DFT (LDA) gives BaMn₂SbAs (#107) (remark: not the ground state) a net moment of 0.74 μB per atom.
DFT-r2SCAN gives Hf₃MoC₄ (hafnium molybdenum carbide) (#221) a bulk modulus of 274 GPa.
DFT-r2SCAN predicts that LaBiSc2O6 (R3) has a theoretical smallest direct gap of 3.454 eV.
r2SCAN+rVV10 predicts that Ca₂RhPt₃ intermetallic (#166) has a density of states within about 0.2 eV of the Fermi level of 0.383 states/eV per atom.
PBEsol+D3(BJ) gives SrZnO2 (Pnma) (remark: doubtful: this method may have relaxed the cell to another structure than the given one) an energy of formation of -2.45 eV per atom.
DFT-HSE06 predicts that In₂Ga₃P₃Se₃ (#25) has a theoretical band gap of 1.35 eV.
PET-OMat-S (machine-learned potential) gives Rb₃ScCl₆ (rubidium scandium chloride) (#148) a shear modulus (Hill average) of 3.55 GPa, a Young's modulus (Hill average) of 9.80 GPa, an elastic constant C11 of 21.91 GPa, an elastic constant C12 of 13.23 GPa, an elastic constant C13 of 8.99 GPa and an elastic constant C33 of 18.07 GPa.
DFT-PBEsol predicts that Zr₃NiCu₂Al₃ intermetallic (#189) has an elastic constant C33 of 194.5 GPa, an elastic constant C44 of 110.5 GPa, a Poisson's ratio (Hill average) of 0.266, a longitudinal speed of sound in a polycrystal of 6.189 km/s, a transverse speed of sound in a polycrystal of 3.495 km/s and an elastic Debye temperature of 459.7 K.
SevenNet-0 (machine-learned potential) predicts that hcp Au (+1% uniaxial strain along [11-20]) has a volume of 18.2 Å³ per atom. Experimentally, unstrained Au (P63/mmc) has a volume of 17.77 Å³/atom (diffraction).
DFT (LDA) gives LaPtAl₄Ge₂ (lanthanum platinum aluminum germanide) (#166) a density of states within about 0.2 eV of the Fermi level of 0.241 states/eV per atom.
DFT-r2SCAN gives fluorite-type CoSi2 (Fm-3m) a shear modulus (Hill average) of 86.41 GPa, a Young's modulus (Hill average) of 226.6 GPa, an elastic constant C11 of 279.9 GPa, an elastic constant C12 of 160.5 GPa, an elastic constant C44 of 110.7 GPa and a Poisson's ratio (Hill average) of 0.311. Experiment gives it a Young's modulus of 160 GPa, a C11 of 225 GPa (single crystal, 298 K, ultrasonic), a C12 of 138 GPa (single crystal, 298 K, ultrasonic) and a C44 of 84 GPa (single crystal, 298 K, ultrasonic).
vdW-DF3-opt1 gives MgYCuZn intermetallic (#216) a density of states within about 0.2 eV of the Fermi level of 0.538 states/eV per atom and a mean Fermi velocity of 5.223 10⁵ m/s.
DSH+SOC predicts that Ga3Al3TeSe2S3 (P31m) (+1% biaxial strain in the (0001) plane) has a theoretical smallest direct gap of 2.554 eV.
DFT-r2SCAN predicts that ordered TaSi₀.₅Ge₁.₅ (#156) has an energy of formation of 0.71 eV per atom.
DD-RSH-CAM+SOC gives Na₂Li₂BaP₂ (sodium lithium barium phosphide) (#166) a theoretical smallest direct gap of 1.992 eV.
DFT-PBEsol gives SrMg₂PtCd intermetallic (#107) a lowest optical phonon at the zone centre (negative if imaginary) of 70.99 cm⁻¹, a resistivity from phonons at 300 K (in the basal plane) of 15.18 μΩ cm, a resistivity from phonons at 300 K (along c) of 13.35 μΩ cm, an electron-phonon coupling constant λ of 0.317 and an electrons' mean free path at 300 K of 10.61 nm.
r2SCAN+rVV10 gives Ni₂Si (nickel silicide) (#189) a density of states within about 0.2 eV of the Fermi level of 0.370 states/eV per atom.
r2SCANh predicts that ordered Sn₀.₅Si₀.₅O₂ (#65) (+1.5% shear strain between [001] and [010]) has a theoretical smallest direct gap of 3.934 eV.
PET-OMAD-S (machine-learned potential) predicts that MgTi₃N (magnesium titanium nitride) (#221) has a longitudinal speed of sound in a polycrystal of 7.288 km/s, a transverse speed of sound in a polycrystal of 3.880 km/s and an elastic Debye temperature of 532.6 K.
DFT-HSE06 predicts that AgAuCd₂Ga₂Te₆ (#1) has an energy of mixing from AgCdGaTe3 and AuCdGaTe3 in the Cm structure of -0.761 meV/atom.
SevenNet-0 (machine-learned potential) predicts that Co₂Ni₃Ag intermetallic (#123) (-1.5% biaxial strain in the (001) plane) has a lowest optical phonon at the zone centre (negative if imaginary) of 62.47 cm⁻¹.
r2SCAN+rVV10 predicts that Ru₂C (ruthenium carbide) (#58) has a density of states within about 0.2 eV of the Fermi level of 0.950 states/eV per atom.
DFT-r2SCAN predicts that CsRbLiRhBr₆ (#156) (+3% biaxial strain in the (11-20) plane, other dimensions held) has a static permittivity of 8.0.
BLYP gives Cs₂GaCl₅ (cesium gallium chloride) (#107) a volume of 40.1 Å³ per atom.
WC gives BaWO₃ (barium tungsten oxide) (#221) a density of states within about 0.2 eV of the Fermi level of 0.331 states/eV per atom.
HSE06+D3 gives LiI (lithium iodide) (#164) (+1% uniaxial strain along [1-100], other dimensions held) a theoretical band gap of 5.19 eV. Measurements on unstrained LiI (Fm-3m) find a band gap of 5.9 eV.
GW (G₀W₀@HSE06) gives rhombohedral KNbO₃ (#160) (+1% biaxial strain in the (11-20) plane) a theoretical smallest direct gap of 5.235 eV.
DFT-HSE06 gives Rh₂ZnSi₂ (rhodium zinc silicide) (#127) a volume of 13.4 Å³ per atom.
optB88-vdW predicts that Hf₆CuAg₅ intermetallic (#35) (remark: doubtful: it includes the strain energy of another functional's geometry) has an energy of mixing from HfCu and HfAg in the P4/nmm structure of 11.46 meV/atom.
MACE-MPA-0 (machine-learned potential) predicts that HfZrPb intermetallic (#129) has a shear modulus (Hill average) of 25.64 GPa, a Young's modulus (Hill average) of 70.86 GPa, an elastic constant C11 of 111.2 GPa, an elastic constant C12 of 96.75 GPa, an elastic constant C13 of 79.93 GPa and an elastic constant C33 of 171.6 GPa.
DFT-PBEsol gives Sr₂TiRuO₆ (strontium titanium ruthenium oxide) (#87) (at 5 GPa) a volume of 11.5 Å³ per atom.
DFT-r2SCAN predicts that BaGaInS₄ (barium gallium indium sulfide) (#125) has a theoretical band gap of 2.85 eV.